{"compound": "hexagonal Zr3V2GaAl3", "space_group": "P6_3/mcm", "method": "r2SCAN", "cell volume per atom [A^3/atom]": 17.9}
{"compound": "rhombohedral LiSbSe2", "space_group": "R-3m", "method": "r2SCAN", "cell volume per atom [A^3/atom]": 23.2}
{"compound": "Na2CdS2", "space_group": "P-4m2", "method": "r2SCAN", "cell volume per atom [A^3/atom]": 25.5}
{"compound": "monoclinic Cs2ZnGeO4", "space_group": "Pc", "system": "nonmagnetic calculation", "method": "r2SCAN+U", "cell volume per atom [A^3/atom]": 18.1}
{"compound": "tetragonal NbSiP", "space_group": "P4/nmm", "method": "PBE", "cell volume per atom [A^3/atom]": 15.2}
{"compound": "orthorhombic Ba18Dy7Ga5O36", "space_group": "Amm2", "method": "HSE06", "cell volume per atom [A^3/atom]": 17.1}
{"compound": "SrBiO2I", "space_group": "Cmcm", "method": "r2SCAN+rVV10", "cell volume per atom [A^3/atom]": 22.8, "experiment": "volume = 22.80 Å³/atom (diffraction)"}
{"compound": "tetragonal CaCrP", "space_group": "P4/nmm", "method": "r2SCAN+rVV10", "cell volume per atom [A^3/atom]": 19.0}